DFT results

formula & space group & case & theory & remark & result & expt. \\
\hline
orthorhombic Cs$_{4}$Ba$_{5}$Na$_{3}$ & No. 38 & - & DFT (LDA) & - & density of states within about 0.4 eV of the Fermi level 1.257 states/eV per atom; energy of mixing from CsBa2 and CsNa2 in the P63/mmc structure 31.98 meV/atom & - \\
monoclinic Ta$_{3}$VO$_{10}$ & No. 6 & - & PBEsol+U & - & calculated widest gap near the Fermi level 1.747 eV; calculated gap between filled and empty levels 1.747 eV & - \\
Sr5Ca3 & I4/mmm & La substituting for Ca (next to 2 Ca and 10 Sr), 1 in 12 & DFT-PBEsol & - & density of states within about 0.4 eV of the Fermi level 1.186 states/eV per atom & - \\
trigonal ZrPtS$_{2}$Se$_{2}$ & No. 164 & - & DFT (LDA) & - & density of states within about 0.4 eV of the Fermi level 0.169 states/eV per atom & - \\
monoclinic ZrTiSi$_{2}$O$_{8}$ & No. 6 & - & DFT-PBEsol & doubtful & hole mass (harmonic mean over directions) 2.059 m_e & - \\
rhombohedral InGaSSe & No. 160 & - & DFT-PBE & - & mean electron effective mass 0.12 m_e & - \\
monoclinic In$_{4}$Ga$_{6}$ScAlN$_{12}$ & No. 8 & - & DFT-PBE & - & volume 13.3 Å³/atom & - \\
high-temperature clinoenstatite (MgSiO3) & C2/c & - & DFT-PBE & - & volume 11.1 Å³/atom & MgSiO3 (Pbca): volume 10.40 Å³/atom (diffraction) \\
SnHfS3 & Pnma & (010) surface, 7.4 Å film & DFT-PBEsol & - & electron affinity 4.38 eV & - \\
rhombohedral B$_{8}$N$_{4}$As$_{3}$P & No. 160 & - & GFN1-xTB (tight binding) & - & calculated band gap 0.29 eV & - \\
trigonal Ga$_{6}$Al$_{2}$TeSe$_{7}$ & No. 156 & Si$_{\mathrm{Al}}$ defect (site 2 of 2), 25% Si & PBE+D3(BJ) & doubtful & net spin moment of the cell 0.199 μB; largest spin moment on one atom 0.020 μB & - \\
tetragonal Ag$_{2}$HgSiTe$_{4}$(1 0 0) surface & No. 121 & 9.4 Å film & PET-MAD-S 1.6 (machine-learned potential) & - & surface energy 0.40 J/m2 & - \\
4H-SrMnO$_{3}$ & - & - & DFT-PBE & not the ground state & formation energy -2.30 eV/atom & - \\
2H-CuGaO$_{2}$(10-10) surface & No. 194 & 10.2 Å film & B3LYP+D4 & - & electron affinity 3.28 eV & - \\
CdHg4S5 & I-4m2 & (100) surface, 4.2 Å film & DFT-PBE & - & calculated smallest direct gap 1.323 eV & - \\
monoclinic HfZr$_{2}$TiSi$_{4}$ & No. 6 & neutral V$_{\mathrm{Hf}}$ defect, 32-atom cell, from the pure elements & DFT-PBE & doubtful: it includes the strain energy of another functional's geometry & formation energy 3.65 eV & - \\
theta-Al$_{2}$O$_{3}$ & - & - & DFT-PBEsol & - & density 3.593 g/cm³; mean distance to the nearest neighbour 1.791 Å; lattice constant a 11.81 Å; lattice constant b 2.919 Å; lattice constant c 5.634 Å; β of the conventional cell 104.1 ° & density 3.56 g/cm³ (θ, 293 K), a = 11.854, b = 2.904, c = 5.622 Å (neutron powder diffraction, on the paper's own axes) \\
hexagonal KCaCO$_{3}$F & No. 187 & - & DFT-PBEsol & - & lattice constant a 5.067 Å; lattice constant c 4.432 Å; density 2.665 g/cm³; mean distance to the nearest neighbour 1.764 Å; shortest distance between two atoms 1.290 Å & a = 5.097, c = 4.455 Å \\
α-SnSe & - & two-dimensional structure, 3 layers & optB88-vdW & - & electron affinity 3.77 eV & SnSe (orthorhombic (GeS-type, Pnma)): electron affinity 4.03 eV ((100) face, photoemission plus optical absorption) \\
KYF4 & - & (11-20) film, about 8 Å thick (on the ordered crystal's own axes) & DFT (LDA) & - & calculated smallest direct gap 6.320 eV & - \\
monoclinic MgCu$_{2}$TiO$_{4}$(0 1 0) surface & No. 12 & 4.6 Å film & DFT-PBE & - & ionization energy 4.50 eV & - \\
L10 NiFe & No. 123 & neutral V$_{\mathrm{Fe}}$ defect, 32-atom cell & hybrid DFT (HSE06) & - & net spin moment of the cell 56.11 μB; largest spin moment on one atom 3.349 μB & - \\
tetragonal HfZrO$_{4}$ & No. 115 & La$_{\mathrm{Hf}}$ defect, 1 in 4 & DFT-PBE & - & lattice constant a 3.680 Å; lattice constant c 5.316 Å; mean distance from the doped site to its 4 nearest neighbours 2.414 Å; change in volume per atom 5.396 % & - \\
rhombohedral InGa$_{2}$AlO$_{6}$ & No. 146 & - & HSE06@PBE & - & calculated widest gap near the Fermi level 4.310 eV; calculated gap between filled and empty levels 4.310 eV & - \\